According to r²SCAN, Mn3Fe6Ga3Ge2 in Cmcm, No. 63 has a magnetic moment of 1.81 μB per atom.
At the r2SCAN+rVV10 level, hexagonal lanthanum tribromide in P63/m, No. 176 shows a magnetic moment of 0.00 μB per atom.
At the RPBE level, the (001) surface of ScZrNi2Pb2 in P-4m2 shows an adsorption energy of O by RPBE of -1.18 eV.
At the r²SCAN level, EuRu2C2 in Fddd shows a largest atomic moment of 6.70 μB, a magnetisation of 1.16 T, a size of the spin polarisation at Fermi level of 42 % and a lead of parallel spins over the best other order of 5 meV per magnetic atom.
According to PBE, the (001) BaLu4Rh5 surface in P4/mmm, No. 123 (same facet, different termination) has a surface energy of 1.12 J/m².
At the VASP (PBEsol) level, AlSb, doped with 10^17.6 cm⁻³ Mg, grown at 600 °C with anion share 0.5 and 10^−1 bar of hydrogen, annealed at 450 °C shows a log10 of the holes per cm³ of 17.54, a log10 of the compensating charge per cm³ of 13.31 and a supersaturation of -0.512 eV.
According to r²SCAN, DyCo3B2 in P6/mmm has a density of 9.37 g/cm³, an energy above competing phases of 26 meV/atom and a states at Fermi level of 0.35 per eV per atom.
According to r²SCAN, Ca5Sn2S8 in Immm, No. 71 has a formation energy of -1.77 eV per atom.
According to our DFT code (PBE-D3), GaIn[Co(CN)6]2 strained by +1% has a density of 1.89 g/cm³ and a largest sphere that fits of 3.77 Å.
According to VASP (PBEsol), WS2, doped with 10^20.6 cm⁻³ Nb, grown at 900 °C with anion share 0.4 has a log10 of the holes per cm³ of 20.60, an acceptor level of 0.110 eV, a log10 of the solubility per cm³ of 20.56 and a supersaturation of 0.0282 eV.
According to HSE06, LuOCl (lutetium oxide chloride) in P4/nmm, No. 129 has a calculated least direct gap of 6.48 eV.
According to r²SCAN, Mg2Rh2Al in I4/mmm, No. 139 has a volume of 15.3 Å³ per atom.
According to PBE, YScCu2 in Fm-3m, No. 225 has a density of 5.63 g/cm³, an energy above competing phases of 30 meV/atom, a cohesive energy of 4.09 eV/atom and a states at Fermi level of 0.61 per eV per atom.
At the VASP (PBE) level, the CdSe-on-GaInAs2 stack (GaInAs2 strain +2.5%, cation-first sequence) (remark: positive if it keeps its carrier in the second material) shows a valence band offset of 1.01 eV and a conduction band offset of -0.100 eV.
According to the study of doping limits (r2SCAN+rVV10, against HSE06's band edges), LaCuS2 in R-3m, No. 166 has a p-type doping limit above the valence-band top of 1.22 eV and a n-type doping limit below the conduction-band bottom of 1.61 eV.
At the r²SCAN level, LiYCu2P2 in P-3m1 shows a volume of 15.0 Å³ per atom.
At the r²SCAN level, the (105) AcTlSi surface in Imma, No. 74 shows a surface energy of 0.55 J/m².
According to G₀W₀@r2SCAN, PbZnF6 in R-3, No. 148 has a calculated band gap by G0W0 of 5.16 eV.
According to HSE06 with charge correction, and PBE+U band edges corrected to HSE06, AlN doped with carbon has a level above the valence edge of 1.693 eV.
According to r²SCAN, interstitial H in Sc2Zr3IrPt2 in Ama2 has a binding energy of one added H atom of 0.98 eV, a volume that one added H atom takes up of 0.0 Å³ and a change of the cell's net moment with one H atom added of 0.00 μB.
According to PBE, K4Au7Ge2 in R-3m, No. 166 has a volume of 27.5 Å³ per atom. In the lab, K4Au7Ge2 (R-3m) shows a volume of 25.47 Å³/atom (diffraction).
According to PBEsol, ⅓ Br + ⅓ F + ⅓ N on Ge(111) has a grafting energy of 0.709 eV per site.
According to PET-MAD, by classical dynamics, RbLiIn2O4 in R3m, No. 160 (element: Li, temperature: 600, vacancies: 2) (remark: an upper limit) has a log10 of Li's tracer diffusion coefficient (or its upper limit) at 600 K with 2% of its sites empty, in dynamics under a universal potential of -5.39 cm²/s and a log10 of Li's ionic conductivity (or its upper limit) at 600 K with 2% of its sites empty, in dynamics under a universal potential of -0.95 S/cm.
At the r2SCAN+rVV10 level, PbInF7 in P-1, No. 2 shows an electron effective mass of 0.53 electron masses.